Calculated properties

SevenNet-0 (machine-learned potential) run on PdRh5Se8 [F222, No. 22], I on the Se site (next to 1 Pd and 3 Rh), 1 in 16 finished: substitution energy = 0.55 eV
HSE06 run on Cs4IrO4 [C2/m], (010) surface, 6.7 Å film finished: ionization energy = 2.17 eV
WC run on In2AgNi2, (0001) film, about 10 Å thick (on the ordered crystal's own axes), with Bi for the outermost In finished: work function = 4.07 eV
r2SCAN+SOC run on BiInPt5 [P4/mmm, No. 123], Sn on the Bi site, 1 in 4 finished: substitution energy = -1.23 eV
BEEF-vdW run on Ge5Si4C [Cm, No. 8], neutral Si vacancy (site 3 of 4), 30-atom cell, from the pure elements (remark: doubtful: it includes the strain energy of another functional's geometry) finished: formation energy = 0.36 eV
r2SCAN+D3(BJ) run on Rh6VZr [P4/mmm, No. 123], neutral Zr-on-vanadium antisite defect, 32-atom cell, from the pure elements finished: formation energy = -1.10 eV
r2SCAN run on NiFe7 [I4/mmm, No. 139], neutral Ni vacancy, 32-atom cell finished: density of states within about 0.4 eV of the Fermi level = 0.579 states/eV per atom, spin polarisation near the Fermi level = -56.03 %, net spin moment of the cell = 78.47 μB, largest spin moment on one atom = 2.933 μB
HSE06 run on SnZnTl2S4 [C2, No. 5] finished: theoretical band gap = 2.75 eV
SOGGA run on Y6RuRh5 [Cmmm], (010) surface, 7.2 Å film finished: work function = 3.79 eV
PBEsol run on CoFe6, (11-20) film, about 10 Å thick ({321} on the underlying cubic axes), with Mn for the outermost Fe finished: mean distance to the nearest neighbour = 2.391 Å, height between the outermost atoms = 9.628 Å, distance from a replaced site to the nearest atom of the rest of the film = 2.373 Å
r2SCAN+rVV10 run on Ti4AlGeC2 [P-6m2], neutral Al-on-Ti antisite (site 1 of 2), 32-atom cell, from the pure elements (remark: doubtful: it includes the strain energy of another functional's geometry) finished: formation energy = 1.85 eV
r2SCAN run on Ti6Ir7Al16 [Fm-3m], Pd substituting for Ir (site 1 of 2), 1 in 7 finished: substitution energy = 0.29 eV
vdW-DF-C09 run on CoFeLaB2 [I-4m2, No. 119] finished: density of states within about 0.2 eV of the Fermi level = 0.433 states/eV per atom
PBEsol run on La2OSe2 [Cmc2_1, No. 36] finished: lattice constant a = 4.154 Å, lattice constant b = 15.62 Å, lattice constant c = 7.480 Å, density = 6.183 g/cm³, mean distance to the nearest neighbour = 2.621 Å, shortest distance between two atoms = 2.348 Å
PBEsol run on IrCs3F6 [C2/m, No. 12], K on the Cs site (6-fold site), 1 in 9 finished: lattice constant a = 11.33 Å, lattice constant b = 6.581 Å, lattice constant c = 6.655 Å, mean distance from the doped site to its 6 nearest neighbours = 2.584 Å, change in volume per atom = -3.460 %
PET-OMat-S (machine-learned potential) run on NiRh3 [Pm-3m, No. 221] finished: longitudinal speed of sound in a polycrystal = 5.800 km/s, transverse speed of sound in a polycrystal = 3.169 km/s, elastic Debye temperature = 443.3 K
PBEsol run on RhNbZr2 [P4/mmm, No. 123] finished: volume = 18.3 Å³/atom
v2-sregTM run on Co2Al3 [I4/mmm] finished: net magnetic moment = 0.23 μB/atom
optB86b-vdW run on Rh3Ge2 [P-3m1, No. 164], Al on the Ge site, 1 in 12 (remark: doubtful) finished: density of states within about 0.4 eV of the Fermi level = 0.338 states/eV per atom
SCAN+rVV10 run on γ-Ni2SiO4 finished: largest spin moment on one atom = 1.673 μB; vs lab value: Ni2SiO4 (Pnma): ordered moment 2.03 μB (for Ni, 2 K, neutron powder diffraction)
PBEsol run on ordered Ge0.125Si0.875 [Pmn2_1, No. 31], neutral Si vacancy (site 6 of 7), 32-atom cell, Si-rich (remark: doubtful) finished: formation energy = 3.06 eV
HISS+SOC run on AlGa2Sb3 (10-10) surface [P6_3mc, No. 186], 7.5 Å film finished: ionization energy = 5.16 eV
PET-MAD-S 1.6 (machine-learned potential) run on Bi3Sn2Au2Ag8Sb [Fmm2, No. 42] (remark: doubtful: the cell and its end members may not have kept one structure) finished: energy of mixing from Ag4AuSnSb2 and Ag4AuSnBi2 in the P-4m2 structure = 1.312 meV/atom
HSE06 run on Cu5P2 (010) surface [Ibam, No. 72], 11.1 Å film finished: theoretical band gap = 0.00 eV
PBEsol run on Gd3InO6 [Cmc21] finished: lattice constant a = 8.971 Å, lattice constant b = 11.24 Å, lattice constant c = 5.597 Å
DD-r2SCANH run on α-MoMnO4, Al on the Mn site (site 2 of 2), 12.5% Al (remark: not the ground state) finished: theoretical widest gap near the Fermi level = 2.748 eV, net spin moment of the cell = 34 μB, largest spin moment on one atom = 4.358 μB
LDA run on Cu2Rb3CsP2 [Pm, No. 6], K on the Cs site, 1 in 4 (remark: doubtful: it includes the strain energy of another functional's geometry) finished: substitution energy = 0.00 eV
HSE06+D3(BJ) run on ReWTe4 [P-1, No. 2], sheet, 1 layer (remark: doubtful) finished: work function = 4.46 eV
r2SCAN run on Ca2Bi2TeSe3Br2 [Cm] finished: hole mass (harmonic mean over directions) = 2.089 m_e, energy of mixing from CaBiSe2Br and CaBiTe2Br in the C2/m structure = -0.814 meV/atom
PBEsol run on AgRuO4 (010) surface [P-1, No. 2], 14.4 Å film finished: density of states within about 0.2 eV of the Fermi level = 0.441 states/eV per atom
SevenNet-l3i5 (machine-learned potential) run on In4Ni4Co4ZrHf3 [P-43m, No. 215] finished: shear modulus (Hill average) = 32.69 GPa, Young's modulus (Hill average) = 91.32 GPa, highest zone-centre vibration of the computed cell = 176.5 cm⁻¹, energy of mixing from HfCoNiIn and ZrCoNiIn in the F-43m structure = -0.548 meV/atom, Poisson's ratio (Hill average) = 0.397, longitudinal speed of sound in a polycrystal = 4.296 km/s
MS-B86bl run on AlIn2AsSb2 (100) surface [I-4m2, No. 119], 4.4 Å film finished: ionization energy = 4.82 eV